Crystal  Symmetry  System  experiment  Functional  Remark  Result
Bi₃AsTe₂  #15  -  -  HSE06  -  theoretical E_gap 0.0 eV
Sr₂P₂S₆  #14  -  -  DD-r2SCANH with spin-orbit coupling  -  theoretical E_gap 5.0 eV
V₁₆Se₁₅S  #42  -  -  HSE06  -  theoretical E_gap 2.4 eV
Ca₂Ti₃O₈  #12  -  -  r2SCAN  -  energy of the self-trapped hole level above the valence band maximum 2.05 eV; hole self-trapping energy 0.712 eV
Sc2Ti3Si4  P21/c  (30-2) surface  -  r2SCAN  -  surface energy per unit area 2.0 J/m2
Ca3CoMnO6  R-3c  -  Ca3CoMnO6 (R-3c): band gap = 1.73 eV (film, UV-visible absorption)  HSE06  -  theoretical E_g (direct) 3.73 eV
Li₂HgSiO₄  #121  -  -  r2SCAN+rVV10  -  shear modulus G 43 GPa; Young's modulus 112 GPa
KLi2BO3  Pnma  -  -  r2SCAN  may include the filling of a band  deinsertion voltage for the most easily removed lithium atom 4.34 V; binding energy of the most weakly bound Li atom 4.34 eV
CaHf(BO₃)₂  #148  -  -  HSE06  -  theoretical E_g (direct) 6.99 eV
Ag₁₆Cu₈AsP₇S₃₂  #82  -  -  r2SCANh  -  net magnetization 0.0 Bohr magnetons per atom
Sr₁₂Al₁₄O₃₃  #82  -  -  the study of doping limits (r2SCAN, against HSE06's band edges)  -  n-type dopability limit below the conduction-band minimum (CBM) -0.38 eV; p-type Fermi-level pinning energy above the valence-band maximum 1.15 eV
Pa₂VS₆  #12  -  -  r2SCAN+rVV10  -  max. atomic moment 2.05 μB; μ_0M_s 0.00 T; min(E_non-FM) − E_FM -32 meV per magnetic atom